Computed values

DFT-PBE gives fluorite HfH2 (Fm-3m) a density of 11.33 g/cm³, a mean distance to the nearest neighbour of 2.048 Å, a lattice constant a of 4.730 Å and a mean distance from the Hf site to its 8 nearest neighbours of 2.048 Å. In experiments on HfH2 (I4/mmm), the density is 11.4 g/cm³.

DFT-PBE gives L12 LaTl3 (Pm-3m) a density of 10.60 g/cm³, a mean distance to the nearest neighbour of 3.466 Å, a lattice constant a of 4.902 Å and a mean distance from the Tl site to its 12 nearest neighbours of 3.466 Å. Experimentally, it has a = 4.806 Å (experimental value quoted from Gambino et al. 1968).

DFT-PBEsol predicts that ordered Ti0.5Hf0.5O2 (F-43m) ((001) biaxial strain, ε = +1%) has a density of 2.997 g/cm³, a mean distance to the nearest neighbour of 1.827 Å, a shortest distance from Hf to its first shell of neighbours of 1.933 Å, a longest distance from Hf to its first shell of neighbours of 1.933 Å and a strain normal to the (001) plane of -1.590 %. Experimentally, unstrained Ti0.5Hf0.5O2 (Pbcn) has a density of 7.21 g/cm³.

DFT-PBEsol gives lithium thioindate (P3m1) a density of 3.447 g/cm³, a mean distance to the nearest neighbour of 2.399 Å, a lattice constant a of 3.975 Å and a mean distance from the In site to its 4 nearest neighbours of 2.499 Å. Experimentally, LiInS2 (orthorhombic, Pna21) has a density of 3.54 g/cm³.